Computed values

When Ga2Al3BAs6 [Cm] is calculated with EV93, the hole mass (harmonic mean over directions) is 0.207 m_e.
We ran PET-MAD-S 1.6 (machine-learned potential) on NaPbLaBr6 [P3] and found that its shear modulus (Hill average) is 15.52 GPa, its Young's modulus (Hill average) is 40.45 GPa, its elastic constant C11 is 50.93 GPa, its elastic constant C12 is 23.73 GPa, its elastic constant C13 is 27.39 GPa and its elastic constant C33 is 50.17 GPa.
When CuHg2AlTe4 [Pmn21] (-3% uniaxial strain along [100], other dimensions held) is calculated with evGW@r2SCAN, the calculated smallest direct gap is 0.654 eV and the median energy of the optical transitions is 3.913 eV.
We ran WC on KNaMnH6 [F-43m] and found that its volume is 13 Å³ per atom.
We ran SOGGA on Ba4AsI5 [Immm] and found that its elastic Debye temperature is 132.2 K.
We ran PBEsol on CdPbAs2 [Amm2] and found that its density of states within about 0.4 eV of the Fermi level is 0.262 states/eV per atom.
When wurtzstannite Cu2CdGeS4 ((010) biaxial strain, ε = -0.5%) is calculated with PBEsol, the volume is 19 Å³ per atom. In the lab, unstrained Cu2CdGeS4 (Pmn21) shows a volume of 19.85 Å³/atom (diffraction).
We ran r2SCAN on Zn4Cu3 [I4/mmm] (uniaxial strain ∥ [110]: -3%) and found that its density of states within about 0.2 eV of the Fermi level is 0.227 states/eV per atom and its uniaxial stress, positive in tension is -2.365 GPa.